DFT results

LDA run on CoNiSi4 in C2/m, #12 finished: volume = 12.4 Å^3/atom
MACE-MPA-0+D3(BJ) (machine-learned potential) run on brucite-type H2CdO2, -0.5% biaxial strain in the (0001) plane finished: volume = 10.0 Å^3/atom; vs lab value: unstrained H2CdO2 (Cm): volume = 9.85 Å³/atom (diffraction)
PBEsol run on MoTiN2 in R3m, #160 finished: volume = 11.8 Å^3/atom
LDA run on PtS2 in P-3m1, #164 finished: volume = 16.5 Å^3/atom; vs lab value: volume = 18.26 Å³/atom (diffraction)